First-principles data

r²SCAN+rVV10 predicts that the Li_Zr defect in cubic barium zirconium oxide [Pm-3m, #221] (on 1 of 8 sublattice sites) (remark: doubtful: the moment doesn't fit the electron count, so bands are partly filled on this k-mesh) has a net spin moment of the cell of 2.708 μB and a largest spin moment on one atom of 0.373 μB. vdW-DF2 gives a (1 1 0)-oriented V2WRh surface [P4/mmm, #123] (8.6-Å-thick slab) a calculated band gap of 0.0 eV. HISS gives a (0001)-oriented Nb4Rh surface [R-3m, #166] (13.8-Å-thick slab) (remark: doubtful: it includes the strain energy of another functional's geometry) a surface energy of 3.6 J/m². MACE-MPA-0 (machine-learned potential) gives the Cu_V defect in VIr3 [Pm-3m, #221] (on 1 of 8 sublattice sites) a substitution energy of 2.2 eV. r²SCAN+rVV10 predicts that CaGe2O5 [P-1] has a calculated widest gap near the Fermi level of 3.525 eV and a calculated gap between filled and empty levels of 3.525 eV. HSE03 predicts that the (100) surface of LaAuGaAl2 [Imm2] (8.6 Å film) (remark: doubtful: it includes the strain energy of another functional's geometry) has a surface energy of 1.2 J/m². HSE06+D3 gives a sheet of HfSnS4 [P21/m] (2 layers) a cleavage energy of 0.2 J/m². r2SCAN predicts that the Pd_Al defect (12-fold site) in epsilon-Fe5Al8 (on 1 of 16 sublattice sites) has a substitution energy of -0.4 eV. HSE06 gives the W_Ta defect in HfTa2Nb2C5 [R-3m, #166] (on 1 of 8 sublattice sites) a density of states within about 0.4 eV of the Fermi level of 0.228 states/eV per atom. PBEsol gives the Pd_Ta defect in TaCo2 [Fd-3m, #227] (on 1 of 8 sublattice sites) a density of states within about 0.4 eV of the Fermi level of 1.390 states/eV per atom, a spin polarisation near the Fermi level of -15.18 %, a net spin moment of the cell of 6.907 μB and a largest spin moment on one atom of 0.469 μB. PBEsol gives a (1 0 0)-oriented Ag4Zn3 surface [I4/mmm, #139] (6.1-Å-thick slab) (remark: doubtful: the cells may differ in a second way, such as a distortion that only some of them made, so their differences needn't come from the stated change) a density of states within about 0.2 eV of the Fermi level of 0.355 states/eV per atom. r2SCAN predicts that Mg2VI6 [P-31m] has a net moment of 0.3 μB per atom. r2SCAN gives a (1 0 0)-oriented YAlN2 surface [Pna2_1, #33] (11.9-Å-thick slab) a surface energy of 1.5 J/m². LDA gives TaNb3S8 [R-3m, #166] a density of states within about 0.4 eV of the Fermi level of 0.516 states/eV per atom. PBEsol gives the Te_Hf defect in vacancy-ordered double perovskite rubidium hexachlorohafnate [Fm-3m, #225] (on 1 of 4 sublattice sites) a substitution energy of 6.3 eV. HSE06 predicts that HfInSe2 [R3m] has a density of states within about 0.2 eV of the Fermi level of 0.339 states/eV per atom and a mean Fermi velocity of 5.991 10⁵ m/s. r2SCAN predicts that the Cu_Co defect (14-fold site) in Co6Al5Ge [Cmmm, #65] (doped with 8.33% copper) has a density of states within about 0.4 eV of the Fermi level of 0.347 states/eV per atom, a spin polarisation near the Fermi level of 32.29 %, a net spin moment of the cell of 6.222 μB and a largest spin moment on one atom of 0.765 μB. Experiment gives CaSnO3 (Pnma) an ionisation energy of 8.305 eV (film, 12 nm, in situ UPS). r2SCAN predicts that the (100) surface of CaSnO3 [Pnma] (5.7 Å film) has an ionization potential of 5.9 eV. HSE06 predicts that the (110) surface of BaSr3Zn2 [P4mm] (11.1 Å film) has a calculated band gap of 0.0 eV. MACE-MPA-0 (machine-learned potential) predicts that the Sr_i[0] defect in SrMgIrO6 [P312, #149] (27-atom supercell, elemental reference states) has a defect formation energy of -5.1 eV. HSEsol predicts that a (1 0 0)-oriented Fr2MoOCl5 surface [I4mm, #107] (3.6-Å-thick slab) has a calculated band gap of 2.8 eV. HSE06 gives a (0 0 1)-oriented silver(I) tellurite surface [P2_1/c, #14] (10.8-Å-thick slab) an ionization potential of 5.7 eV. HSE06 predicts that the (010) surface of TaNbMo2 [Cmm2] (6.9 Å film) has a density of states within about 0.2 eV of the Fermi level of 0.860 states/eV per atom. SevenNet-l3i5 (machine-learned potential) gives Mn2NiPd [P4/mmm, #123] (remark: doubtful: it relaxed to a cell whose proportions differ from the given one's by over 8%) a volume of 14 Å³ per atom. r2SCAN gives GaAl5 [P-3m1, #164] a lattice constant a of 2.844 Å and a lattice constant c of 13.75 Å. PBEsol gives MgNb3O8 [Cm, #8] an energy of formation of -2.7 eV per atom. LDA predicts that the Cu_Zn defect in antiperovskite Ni3ZnC (on 1 of 8 sublattice sites) has a density of states within about 0.4 eV of the Fermi level of 0.668 states/eV per atom. LDA predicts that a (0 0 1)-oriented Li4SeO5 surface [C2/c, #15] (11.6-Å-thick slab) has an ionization potential of 5.6 eV. PET-OMAD-S (machine-learned potential) gives Pd2In [Pnma, #62] a volume of 16 Å³ per atom. v2-sregTM predicts that a 2D slab of ZrV2Te6 has a density of states within about 0.4 eV of the Fermi level of 0.559 states/eV per atom, a spin polarisation near the Fermi level of 54.63 % and a largest spin moment on one atom of 1.529 μB. HSE12 predicts that Ba substituting for Sr in SrNiCuGa [R3m] (1 in 8) has a density of states within about 0.4 eV of the Fermi level of 0.377 states/eV per atom. r²SCAN+SOC gives La3GeSe2 [C2/m, #12] a density of states within about 0.4 eV of the Fermi level of 0.351 states/eV per atom.